Simulation summary

crystal & symmetry & system & theory & remark & total magnetic moment per atom [μ_B/atom] & measured \\
\hline
Ga$_2$Ni$_2$S$_4$BrCl$_3$ & - & sheet & LDA & - & 0.00 & - \\
monoclinic VHfO$_4$(100) & P2$_1$ & 9.6 Å film & PBEsol & - & 0.17 & - \\
FeWCoNi & Cmme & - & PBE & - & 0.51 & - \\
orthorhombic MnW & Cmmm & - & PBEsol & - & 0.62 & - \\
tetragonal RuHfSr$_2$O$_6$ & P4/mmm & - & PBE & - & 0.20 & - \\
rhombohedral MnCdS$_2$ & R3m & - & HSE06 & not the ground state & 1.25 & - \\
L12 PtFe$_3$ & - & - & PBEsol & - & 1.97 & Fe0.75Pt0.25 (alloy, Fm-3m): saturation moment per atom 2.02 μB (experiment) \\
cubic BiPtGd & F-43m & - & r2SCAN & - & 2.34 & saturation moment per atom 2.167 μB (single crystal, in a saturating field, 1.4 K, high-field magnetisation) \\